DFT results

crystal  symmetry  case  functional  remark  result  experimental value
Si2CGe  Fmm2  (110) face, film 8.1 angstroms in thickness  TASK  -  EA 4.43 eV  -
BeZnTe2  P3m1  -  r2SCAN meta-GGA  -  E_form -0.48 eV/atom  -
strontium orthovanadate  R-3m  -  r2SCAN meta-GGA  -  atomic volume 14.1 Å3/atom  volume 14.10 Å³/atom (diffraction)
MgS2C2O6F6  R-3  two-dimensional crystal, 1 ML  vdW-DF2  -  E_vac − E_VBM 8.35 eV  -
Co-Pd-Ni compound Co2PdNi5  R3m  (11-20) face, film 3.8 angstroms in thickness  r2SCAN meta-GGA  -  electronic density of states near the Fermi level (within about 0.2 eV) 0.926 states/eV per atom; spin polarization near the Fermi level -67.32 %; largest on-site spin moment 2.213 μ_B  -
Sc-Au-Ga compound Sc4AuGa3  P4/mmm  neutral antisite gold on the gallium sublattice (site 2 of 2), 32-atom supercell  WC  -  electronic density of states near the Fermi level (within about 0.4 eV) 0.677 states/eV per atom  -
MgPtSi (magnesium platinum silicide)  Pnma  -  r2SCAN meta-GGA  -  electronic density of states near the Fermi level (within about 0.4 eV) 0.285 states/eV per atom  -
dibismuth tetroxide  C2/c  (001) face, film 11.9 angstroms in thickness  r2SCAN meta-GGA  -  WF 6.65 eV  -
Si2GeSn  Pmm2  neutral germanium-site vacancy (next to 4 Si), 32-atom supercell  DFT-LDA  -  electronic density of states near the Fermi level (within about 0.4 eV) 0.199 states/eV per atom  -
scandium orthoniobate  C2/c  (010) face, film 15.7 angstroms in thickness  HISS  doubtful: the cells may differ in a second way, such as a distortion that only some of them made, so their differences needn't come from the stated change  E_vac − E_VBM 8.43 eV  -
Al2In3P4As  C2  -  DFT (PBEsol)  -  minimum optical phonon frequency ω_min at the Γ point (imaginary modes negative) 76.61 cm⁻¹  -
Nb-W-Mo-Co compound NbWMoCo5  Amm2  neutral antisite molybdenum on the tungsten sublattice, 32-atom cell, μi = μi(pure element)  r2SCAN meta-GGA  -  defect formation energy -0.01 eV  -
Ir-Co compound Ir4Co  I4/m  (110) face, film 8.4 angstroms in thickness  r2SCAN meta-GGA  -  magnetization M 0.49 μB per atom  -
Ti5Te4  I4/m  (110) surface, 14.3 Å film  DFT (PBEsol)  -  electronic density of states near the Fermi level (within about 0.2 eV) 0.720 states/eV per atom  -
RbGdO2  R-3m  (11-20) surface, 3.5 Å film  DFT-LDA  -  magnetization M 1.75 μB per atom  -
Cs2Rh2NiS4  Fmmm  (110) surface, 7.6 Å film  r2SCAN meta-GGA  -  magnetization M 0.07 μB per atom  -
Fe-Pt-Pd compound Fe3PtPd2  Pmmm  neutral palladium-site vacancy, 36-atom cell, μi = μi(pure element)  DFT (PBEsol)  -  defect formation energy 2.33 eV  -
4Hb-TaS2  P63/mmc  Pt substituting for Ta (site 1 of 2), 1 in 12  r2SCAN+D3(BJ)  -  electronic density of states near the Fermi level (within about 0.4 eV) 0.468 states/eV per atom  -
Pt-In-Ga compound Pt3In8Ga  Pm-3m  (111) face, film 11.1 angstroms in thickness  HSE06 hybrid DFT  -  WF 4.07 eV  -
MgRh2PdB (magnesium rhodium palladium boride)  P4/mmm  neutral antisite boron on the palladium sublattice, 30-atom cell, μi = μi(pure element)  OFR2  doubtful: it includes the strain energy of another functional's geometry  defect formation energy 0.24 eV  -
Li3SrTa4O12  Im-3  -  r2SCAN+D3(BJ)-ATM  -  electronic density of states near the Fermi level (within about 0.4 eV) 0.139 states/eV per atom  -
ScMoB2  Amm2  neutral B vacancy (8-fold site), 28-atom cell, from the pure elements  MACE-MPA-0 (machine-learned potential)  -  defect formation energy 1.85 eV  -
NbPtGe (niobium platinum germanide)  P21/m  (010) face, film 3.9 angstroms in thickness  HSE06 hybrid DFT  -  electronic density of states near the Fermi level (within about 0.2 eV) 0.439 states/eV per atom  -
Cd2Zn5Te7 (cadmium zinc telluride)  R3m  mercury atom occupying a cadmium lattice site (site 1 of 2), 1 in every 6 substituted  HSE06 hybrid DFT  -  theoretical widest band gap in the vicinity of the Fermi level 1.670 eV; theoretical occupied-unoccupied gap 1.670 eV  -